DFT results

| formula | space group | case | theory | result | experimental value |
|---|---|---|---|---|---|
| ordered Sc2Te0.5Se2.5 | C2 | ε_[100] = +2.4%, uniaxial | DFT (LDA) | calculated Eg (direct) 0.895 eV | - |
| C6N6Te3 | P21/m | same cell size and shape as C6N6Se3 | r2SCAN+D3(BJ) | calculated Eg (direct) 0.624 eV | - |
| Cd2PbS3 | P-3m1 | - | DFT-HSE06 | calculated Eg (direct) 1.991 eV | - |
| AlSiSb | P3m1 | -1.5% equibiaxial strain in (11-20) | M06-2X | calculated Eg (direct) 2.427 eV | - |
| Cu2CdSiSe4 | I-42m | - | WC | calculated Eg (direct) 0.308 eV | - |
| RbTaBr6 | R-3m | same cell size and shape as RbTaCl6 | HSEsol | calculated Eg (direct) 2.761 eV | - |
| Bi3CuSiSe7 | P63 | - | DFT-HSE06 | calculated Eg (direct) 1.863 eV | - |
| Na2LiSbSe4 | I-4 | - | TASK | calculated Eg (direct) 2.000 eV | - |
| Ag3TlGa2Te6 | I-4 | - | DFT-HSE06 | calculated Eg (direct) 0.706 eV | - |
| CuAg5As2S8 | C2 | - | r2SCANh | calculated Eg (direct) 1.406 eV | - |
| Li10SiP2Se12 | P42mc | ε_[100] = +0.5%, uniaxial | HISS | calculated Eg (direct) 2.989 eV | - |
| TlAuSe | Cmcm | same cell size and shape as KAuSe | HSEsol | calculated Eg (direct) 0.799 eV | - |
| BaLi4Sb2 | R-3m | shear strain of +2.25% between the [0001] and [11-20] directions | DFT-r2SCAN | calculated Eg (direct) 1.497 eV | - |
| Pb2Sb2S3Po2 | P-3m1 | - | DFT-HSE06 | calculated Eg (direct) 0.329 eV; directional harmonic mean hole mass ⟨1/mh*⟩⁻¹ 0.101 m_0 | - |
| CsH3Cd2S2O10 | C2/m | - | PBEsol+D3(BJ) | calculated Eg (direct) 3.337 eV | - |
| CdBi2S4 | R-3m | +1.5% uniaxial strain along [1-100] | rev-vdW-DF2 | calculated Eg (direct) 0.707 eV | - |
| YSc2InN4 | Pmmm | - | GW (G0W0 from PBE) | calculated Eg (direct) 1.653 eV | - |
| C15H10O2 | P-1 | - | HSE06+D3(BJ) | calculated Eg (direct) 2.532 eV | - |
| K2FeO2F4 | C2/m | - | DFT-HSE06 | calculated Eg (direct) 2.751 eV | - |
| SiSe2 | P-3m1 | - | PBEsol+D3(BJ) | calculated Eg (direct) 1.168 eV | - |
| TlGaSSe | P63mc | ε_[11-20] = +3.6%, uniaxial | SCAN0 | calculated Eg (direct) 1.500 eV | - |
| FrLiHgSe2 | I-4m2 | - | WC | calculated Eg (direct) 0.691 eV | - |
| PbSn4Te5 | R-3m | - | DFT-HSE06 | calculated Eg (direct) 0.421 eV | - |
| C4H8N10O8 | P-1 | - | DD-RSH-CAM | calculated Eg (direct) 5.639 eV | - |
| LiPbCoH6 | P3m1 | - | DFT-HSE06 | calculated Eg (direct) 3.235 eV | - |
| post-perovskite MgGeO3 | - | - | TASK | calculated Eg (direct) 4.713 eV | MgGeO3 (Pbca): optical gap 5.68 eV (polycrystal, 295 K, diffuse reflectance) |
| Ti3PtS8 | R-3m | - | GW (G0W0 from HSE06) | calculated Eg (direct) 1.019 eV | - |
| Al2TiO5 | Pnnm | at 20 GPa | DFT-HSE06 | calculated Eg (direct) 5.719 eV | - |
| Hf2TiS6 | R-3 | at 2 GPa | HSE06+D3(BJ) | calculated Eg (direct) 1.808 eV; median energy of optical transitions 4.555 eV | - |
| MgIn2Se2Te2 | C2 | -2.4% biaxial strain in the (001) plane | DFT (LDA) | calculated Eg (direct) 0.837 eV | - |
| In2PbZrO6 | R3 | - | DFT-HSE06 | calculated Eg (direct) 4.120 eV; median energy of optical transitions 8.062 eV | - |
| ordered SbGaS0.5Se2.5 | Cm | ε_[001] = -0.75%, uniaxial | r2SCAN+D3(BJ) | calculated Eg (direct) 0.735 eV | - |